Compound & Symmetry & Case & Theory & Remark & Result & observed \\
\hline
cubic Ag1 Pd2 Sn1 (110) surface & No. 225 & 6.8 Å film & r2SCAN meta-GGA & - & density of states within about 0.2 eV of the Fermi level 0.460 states/eV per atom & - \\
Mg2PtSn & P63/mmc & (0001) surface, 16.9 Å film & r2SCAN meta-GGA & - & calculated band gap 0.00 eV & - \\
2H-GaS & - & - & evGW0@r2SCAN & - & calculated widest gap near the Fermi level 2.728 eV; calculated gap between filled and empty levels 2.728 eV & band gap 2.52 eV (layered hexagonal, photoconductivity spectroscopy) \\
hexagonal I1 O1 Rb3 & No. 194 & substitutional Br impurity at the I site, 1 in 6 & HSE06 hybrid DFT & - & calculated widest gap near the Fermi level 2.059 eV; calculated gap between filled and empty levels 2.059 eV & - \\
rhombohedral Al4 Co1 Cu2 (11-20) surface & No. 166 & 4.1 Å film & r2SCAN+rVV10 & - & net magnetic moment 0.29 μB/atom & - \\
Pt2CoNi4Al7 & Pm & - & BEEF-vdW & - & formation energy -0.72 eV/atom & - \\
tetragonal Ge1 Se4 Sn1 (101) surface & No. 112 & 10.1 Å film & HSE06 hybrid DFT & - & calculated band gap 1.83 eV & - \\
monoclinic B2 Ba2 O6 Sr1 & No. 12 & neutral Sr on the Ba site, 33-atom cell, from the pure elements & AM05 & doubtful: it includes the strain energy of another functional's geometry & formation energy 0.18 eV & - \\